Computed values

CdGe4Se2Te3 (I4mm); GGA-PBE; E$_f$ -0.16 eV atom⁻¹
Cu1 La1 O1 S1 (P4/nmm), +0.5% biaxial strain parallel to (110); GGA-PBE; (110) out-of-plane strain -0.389 %
Cd1 Te1, +2.4% uniaxial deformation along [111]; LDA; theoretical lowest direct bandgap 0.320 eV [measured: unstrained Cd1 Te1 (F-43m): band gap 1.44 eV]
ordered Sn$_{0.5}$Ge$_{0.5}$Se$_{0.5}$Te$_{0.5}$ (Amm2); SevenNet-l3i5 (machine-learned potential); atomic volume 28.2 Å³ per atom
Mg1 O1; PET-OMat-S (machine-learned potential); arithmetic mean of the Voigt and Reuss shear moduli 116.5 GPa; Hill-averaged Young's modulus 278.7 GPa; second-order elastic constant C$_{11}$ 271.5 GPa; second-order elastic constant C$_{12}$ 93.16 GPa; second-order elastic constant C$_{44}$ 139.4 GPa; polycrystalline Poisson's ratio ν (Hill average) 0.196 [measured: shear modulus 129 GPa (isotropic-solid value), Young's modulus 320 GPa (cubic), C11 286 GPa (single crystal, 298 K, adiabatic), C12 95.1 GPa (rock salt, single crystal, 300 K, Brillouin light scattering with XRD), C44 156.13 GPa (single crystal, 298 K), Poisson's ratio 0.18 (cubic)]
CsCd4P3 (R-3m); r²SCAN; lowest optical phonon frequency at Γ (imaginary shown as negative) 36.99 cm-1
Eu3 Ga1 O1 (Pm$\bar{3}$m), +1.5% uniaxial deformation along [111]; GGA-PBE; atomic volume 24.5 Å³ per atom
Al8 C3 N4 (R$\bar{3}$m); MACE-MPA-0 (machine-learned potential); atomic volume 11.4 Å³ per atom [measured: volume 10.93 Å³/atom (diffraction)]